DFT results

PET-OMAD-S (machine-learned potential) predicts that SnCdAsP (I2_12_12_1) has a formation enthalpy of -0.1 eV per atom.
PBEsol gives TiZrHfSiO8 (I-4m2) an effective mass of electrons of 1.70 m_0.
LAK predicts that Pb3S2Se (P-3m1) has a calculated direct band gap of 0.944 eV.
PBEsol predicts that a (110) slab of AlInN2 (I-42d) (thickness t = 8.3 Å) has an average nearest-neighbour interatomic distance of 1.917 Å, a z_max − z_min of the slab's atomic positions of 7.007 Å and a closest atom–atom distance of 1.799 Å.
PBEsol+D3(BJ) predicts that SnGeO4 (Pc) has a calculated band gap of 2.7 eV.
HSE06 predicts that the Va_In× defect (next to 4 As) in GaInPAs (P3m1) (32-atom supercell) has a calculated largest E_g near the Fermi energy of 0.489 eV and a calculated E_LUMO − E_HOMO of 0.000 eV.
MACE-MPA-0 (machine-learned potential) predicts that Ge4TeS3 (Pm-3m) has a Debye temperature (elastic) of 314.6 K.
PET-OMAD-S (machine-learned potential) predicts that a (100) slab of Al4Ba (I4/mmm) (thickness t = 13.6 Å) has a surface energy per unit area of 0.8 J m-2.
Measurements on bulk C (diamond, Fd-3m) find a smallest direct gap of 7.3 eV (298 K). r²SCAN predicts that the (111) surface of C (Fd-3m) (18.5 Å film, hydrogen-capped) has a calculated direct band gap of 3.020 eV.
MACE-MPA-0 (machine-learned potential) gives the B_i× defect in Al4Cu3 (C2/m) (in the aluminum-rich limit, using a cell of 35 atoms) a formation enthalpy of 0.7 eV.
HSE06 gives the (11-20) surface of Pb2STe (R-3m) (4.4 Å film) an EA of 3.1 eV.
LDA predicts that a freestanding sheet of PtZrSe4 (P2/m) (1L) (remark: doubtful: the gap is so narrow that the bands may be crossed or inverted) has a calculated direct band gap of 0.559 eV.
PW91 gives SnPbTeSe (P4/mmm) (remark: doubtful: it includes the strain energy of another functional's geometry) an alloy formation enthalpy from the P4/mmm parent compounds PbSnTe2 and PbSnSe2 of 43.44 meV atom⁻¹.
PBE gives the Ga_Sn defect in a sheet of CuSnO2 (with 25% gallium) an electronic density of states near the Fermi level (within about 0.4 eV) of 0.214 states/eV per atom.
PBEsol predicts that Ti3Rb2KP3Br6 (P-62m) has a formation enthalpy of -1.1 eV per atom.
PBE+D3(BJ) gives a freestanding sheet of LiSbSe2 (P4/nmm) (1L) a formation enthalpy of -0.6 eV per atom.
PBE gives the Va_O× defect in BaO2 (Immm) (biaxially strained by -1.6% in the (100) plane, supercell of 24 atoms, oxygen-rich) (remark: doubtful: it includes the strain energy of another functional's geometry) a formation enthalpy of 0.3 eV.
PET-OMat-S (machine-learned potential) gives the (001) surface of MnFe2Ni3 (P2/m) (18.2 Å film) a surface energy per unit area of 2.1 J m-2.
PBEsol predicts that the Co_Ti× defect in TiCoCuO4 (Imma) (28-atom simulation cell, with respect to the elemental phases) has a formation enthalpy of 5.3 eV.
PBE predicts that the Li_Pb defect (site 3 of 3) in Ti2ZrPb3O9 (P4mm) (on 1 of 6 sublattice sites) has a length of lattice vector a of 3.879 Å, a unit-cell edge length c of 14.20 Å, an average distance from the impurity site to the 4 nearest atoms of 2.049 Å and a lattice volume change on a per-atom basis of -1.089 %.
rSCAN gives the Nb_Mo defect (next to 6 Se) in Mo2SSe3 (P3m1) (with 25% niobium) a calculated E_LUMO − E_HOMO of 0.000 eV.
PBEsol predicts that a (001) slab of cubic RbBH4 (F-43m) (thickness t = 17.4 Å) has a surface energy per unit area of 0.1 J m-2.
PBEsol+D3(BJ) predicts that the (111) surface of antifluorite Mg2Sn (Fm-3m) (3.9 Å film) (remark: doubtful: it includes the strain energy of another functional's geometry) has a surface energy per unit area of 0.8 J m-2.
Experimentally, bulk GeO2 (rutile, P42/mnm) has a band gap of 4.6 eV (single crystal, spectroscopic ellipsometry). HSE06@PBE predicts that a (001) slab of rutile GeO2 (thickness t = 7.2 Å) has a calculated band gap of 2.3 eV.
PBEsol gives the Ge_Si× defect (site 2 of 4) in Sn4Si4C5Ge3 (Pm) (32-atom supercell) an electronic density of states near the Fermi level (within about 0.4 eV) of 0.156 states/eV per atom.
PET-OMat-S+D3(BJ) (machine-learned potential) gives GaIn3Se3S (Pm) a formation enthalpy of -0.5 eV per atom.
SevenNet-0 (machine-learned potential) predicts that CoIrGeSi (P2_1) has a formation enthalpy of -0.4 eV per atom.
PBEsol+D3(BJ) gives a (100) slab of AlGa2As3 (Imm2) (thickness t = 8.1 Å) (remark: doubtful: it includes the strain energy of another functional's geometry) a surface energy per unit area of 1.0 J m-2.
PBEsol predicts that the In_P× defect (site 1 of 4) in Ga5InP6 (Cm) (36-atom supercell) has a mean radial displacement of the defect's first coordination shell (positive outward) of 0.177 Å and a maximum host-atom displacement of 0.247 Å.
WC gives CsRbPdCl6 (F-43m) an effective mass of electrons of 0.79 m_0.
PBEsol predicts that the (10-10) surface of ScGaN2 (R-3m) (5.4 Å film) has a surface energy per unit area of 1.6 J m-2.
PBEsol gives the Va_N× defect (site 4 of 8) in ZnMg3Si4N8 (P1) (32-atom supercell) a maximum host-atom displacement of 0.147 Å.